First-principles data

| Compound | Symmetry | Theory | Computed VBM–CBM gap [eV] | measured |
|---|---|---|---|---|
| YbOs₂P₂ | I4/mmm | HSE06 | 0.00 | - |
| Hf₆BAs₂ | P6̄2m | r²SCAN | 0.00 | - |
| YCu₃Rh₄O₁₂ | Im3̄ | HSE06 | 1.22 | - |
| Rb₂HfS₄ | Pbca | HSE06 | 3.07 | - |
| PaSnN | P4/nmm | HSE06 | 0.00 | - |
| titanite-type CaAlTaO₅ | - | r²SCAN | 4.49 | - |
| Ba₃Cr₂H₁₂ | P3̄m1 | r²SCAN | 2.93 | - |
| PbSn3Te4 | Pm-3m | HSE06 | 0.21 | - |
| NbFeCo | Imma | r²SCAN | 0.00 | - |
| kagome-staircase Ni₃V₂O₈ | - | HSE06 | 3.90 | band gap 2.29 eV (Kagome staircase, single crystal, 300 K, optical absorption) |
| K₄I₃Cl | Cmmm | HSE06 | 4.86 | - |
| PbCd(SeO₃)₂ | R3̄ | HSE06 | 4.32 | - |